[LDA+U] trigonal MgZnO2 [P3m1, #156]: volume = 11.5 Å³/atom
[DFT-PBE] rhombohedral Sc2ZnO4 [R3m, #160]: volume = 12.6 Å³/atom
[r²SCAN+D4] trigonal Al4Te2SeS [P3m1, #156]: volume = 27.4 Å³/atom
[PET-OMat-S (machine-learned potential)] pyrophanite (MnTiO3), -3% equibiaxial strain in (0001): volume = 10.9 Å³/atom; vs experiment: unstrained MnTiO3 (R-3): volume = 10.89 Å³/atom (diffraction)
[DFT-PBEsol] Sc2GaAlO6 [P-6m2], +1.2% uniaxial strain along [11-20]: volume = 10.7 Å³/atom
[DFT-PBE] TiO2-II, +3% equibiaxial strain in (010): volume = 10.8 Å³/atom; vs experiment: unstrained TiO2 (P42/mnm): volume = 10.40 Å³/atom (diffraction)
[DFT-PBE] monoclinic Ti3VSi8 [Cm, #8]: volume = 14.0 Å³/atom
[DFT-PBE] orthorhombic HfNbTi2Si4 [Pmmm, #47]: volume = 15.8 Å³/atom
[DFT-PBEsol] hexagonal HfVN2 [P-6m2, #187]: volume = 11.8 Å³/atom
[PET-MAD-S 1.6+D3(BJ) (machine-learned potential)] monoclinic Li4AgF5 [C2/m, #12]: volume = 9.5 Å³/atom
[DFT-PBEsol] rhombohedral Cd2Zn3S5 [R3m, #160], +1.2% equibiaxial strain in (0001): volume = 21.7 Å³/atom
[DFT-PBE] orthorhombic InCoAu2Sn2 [Immm, #71]: volume = 20.4 Å³/atom